Calculated properties

Compound; Symmetry; System; experimental value; Method; Remark; Magnetic moment per atom [Bohr magnetons per atom]
BiMnS2Cl; C2/m; +3% biaxial strain in the (001) plane; -; PBEsol; -; 1.00
NiMn; Amm2; +3% uniaxial strain along [010], other dimensions held; -; LDA; -; 0.00
NbMnC2; Amm2; -; -; PW91; -; 0.24
Mo2FeMgO8; C2/m; -; -; r2SCAN; -; 0.33
Cd3V4LiO12; R-3; -; -; PBE+U; -; 0.15
HfFe2Si2; Pbcm; -4.5% biaxial strain in the (100) plane; -; PBE; -; 0.21
NiPtCoFe; Pmmm; +2% biaxial strain in the (001) plane, other dimensions held; unstrained Fe0.25Co0.25Ni0.25Pt0.25 (alloy, Fm-3m): saturation moment per atom 1.456 μB (50 K, isothermal magnetization curve); LDA; -; 1.38
FeKRb2F5; P4/mbm; -; -; PBE+U; -; 0.44
Mn3NaO6F; R-3; -; -; PBE+U; -; 0.82
titanium(III) bromide; -; sheet, -1.5% uniaxial strain along a shortest lattice vector; -; PBE; -; 0.25
AlRuMnTa; F-43m; -0.5% biaxial strain in the (001) plane; -; vdW-DF-cx; -; 0.23
GaMn3; Pm-3n; -; GaMn3 (D0_22, I4/mmm): saturation moment per atom 0.1 μB; PBE; "not the ground state; doubtful"; 0.27
Co7Ge4; P-6m2; +1% biaxial strain in the (0001) plane; -; LDA; -; 0.20
Al2EuSi2; P-3m1; +0.5% uniaxial strain along [0001]; unstrained Al2EuSi2 (P-3m1): saturation moment per atom 1.4 μB (single crystal, in a saturating field, 2 K, SQUID magnetisation); r2SCAN; -; 1.38
Mn4CdS5; R-3m; +1.5% biaxial strain in the (0001) plane, other dimensions held; -; PW91; -; 1.81
InCuF4; Cmmm; -; -; PBE; -; 0.03
MoNiSi; F-43m; -; -; PBEsol; -; 0.44
B2 AlNi; Pm-3m; on the lattice of AlCu; -; PBE; -; 0.00
MoFeAs2; Pmn21; -1.5% biaxial strain in the (100) plane; -; PBE; -; 0.51
nickel tantalate; P42/mnm; spins ferromagnetic; -; PBEsol+U; -; 0.22
SnAgCoMn; F-43m; -0.8% uniaxial strain along [111]; -; PBEsol; -; 1.05
VSn3S4Se4; P-3m1; -2% uniaxial strain along [1-100]; -; PBE+D3(BJ); -; 0.09
NiPdRhFe; Pmmm; -; -; MS2; -; 1.28
Fe3GaO6; R3; -; -; revPBE; -; 0.50
VNiSi; F-43m; -; -; rSCAN; -; 0.33
Fe5Co6Pt2Cu; P4mm; -; -; PBE; -; 1.77
Zn4MnS5; P3m1; -; -; r2SCAN; -; 0.50
CoC2N2S2; -; sheet, +6% uniaxial strain in its plane, at right angles to a shortest lattice vector, other dimensions held; -; HSE03; -; 0.14
ReMoTe4; P-6m2; -; -; LDA; -; 0.01
VWZr2O8; Cmmm; -1% biaxial strain in the (001) plane; -; PBEsol; -; 0.25
FeVP2S6; C2; at 2 GPa; -; HSE06; -; 0.10
AlCr2VO6; R3; -2% biaxial strain in the (0001) plane; -; PW91; not the ground state; 0.80